First-principles data

Calculations on tetragonal Ag4TiTe4 [#121] ((110)-plane biaxial strain: -4.5%) with r2SCAN+rVV10 yield a theoretical E_g of 0.97 eV.

Measurements on CdSe0.6Te0.4 (hexagonal, P63mc) find a band gap of 1.55 eV (film, optical absorption). Calculations on orthorhombic ordered CdSe0.6Te0.4 [#44] (+1.6% biaxial strain in (010), no Poisson relaxation) with HSE06 yield a theoretical E_g of 1.25 eV.